Compound & Space group & Case & Theory & Remark & Result & observed \\
\hline
ordered Mg0.75Hg0.25S0.25Te0.75 & Pmm2, orthorhombic & +1% [100] uniaxial strain & PBE0+D3(BJ)-ATM & - & calculated band gap 2.64 eV & - \\
carbon & R-3m, rhombohedral & - & LDA & without LO-TO splitting & highest zone-center phonon 1608 cm-1 & C (diamond, Fd-3m): highest zone-centre phonon 1332 cm⁻¹ (single crystal, Raman) \\
NiAs-type PtSn & P63/mmc & -0.5% uniaxial strain along [0001] & PBEsol & - & density of states within about 0.2 eV of the Fermi level 0.365 states/eV per atom; mean Fermi velocity 10.05 10⁵ m/s; energy relative to the unstrained cell 0.460 meV/atom; uniaxial stress, positive in tension -1.340 GPa & - \\
ordered Sc0.5In0.5N & C2/m, monoclinic & under biaxial strain of -1% in the (001) plane & LDA & - & electron effective mass 0.42 m_e & - \\
MnV2Nb2C3 & P6_3/mmc, hexagonal & - & PBE & - & largest spin moment on one atom 3.470 μB & - \\
NiPt & P-6m2, hexagonal & - & LDA & - & magnetic moment 0.53 μB/atom & NiPt (disordered, Fm-3m): saturation moment per atom 0.25 μB (disordered, vibrating sample magnetometer) \\
CoCr2Na3O6 & C2/m, monoclinic & - & PBE+U & - & largest spin moment on one atom 2.920 μB & - \\
BiAsSeTe2 & R3m, rhombohedral & - & PET-MAD-S 1.6+D3(BJ) (machine-learned potential) & - & shear modulus (Hill average) 19.04 GPa; Young's modulus (Hill average) 47.91 GPa; elastic constant C11 72.89 GPa; elastic constant C12 21.97 GPa; elastic constant C13 20.60 GPa; elastic constant C33 39.15 GPa & - \\
Cu2Sb2S5 & P-3m1, trigonal & - & PBE+D3(BJ) & - & volume 18.7 Å³/atom & - \\
Sn2HfPb3O9 & Cmmm, orthorhombic & - & SevenNet-0 (machine-learned potential) & - & volume 14.2 Å³/atom & - \\
Pt3Co6TaTi2 & Pmm2, orthorhombic & - & EAM (force field) & - & volume 13.5 Å³/atom & - \\
ordered In0.5Al0.5P & P-4m2, tetragonal & +2.4% [001] uniaxial strain & PBEsol & - & lattice constant a 3.976 Å; lattice constant c 5.801 Å; density 3.690 g/cm³; mean distance to the nearest neighbour 2.426 Å; shortest distance from Al to its first shell of neighbours 2.390 Å; longest distance from Al to its first shell of neighbours 2.390 Å & - \\
InLi & Pm-3m, cubic & - & PBE & without LO-TO splitting & highest zone-center phonon 279 cm-1 & - \\
ordered EuSe0.5Te0.5 & R-3m, rhombohedral & under biaxial strain of -1.6% in the (0001) plane & PBE & - & lattice constant a 4.379 Å; lattice constant c 22.21 Å; density 6.895 g/cm³; mean distance to the nearest neighbour 3.098 Å; shortest distance from Te to its first shell of neighbours 3.209 Å; longest distance from Te to its first shell of neighbours 3.209 Å & - \\
lanthanum gallium oxide & Imma, orthorhombic & under uniaxial strain of +1.5% in the [001] direction, other dimensions fixed & HSE06 & - & calculated smallest direct gap 4.808 eV & unstrained LaGaO3 (Pnma): band gap 4.4 eV \\
Bi2InTl & P4/mmm, tetragonal & - & SCAN & - & volume 30.4 Å³/atom & - \\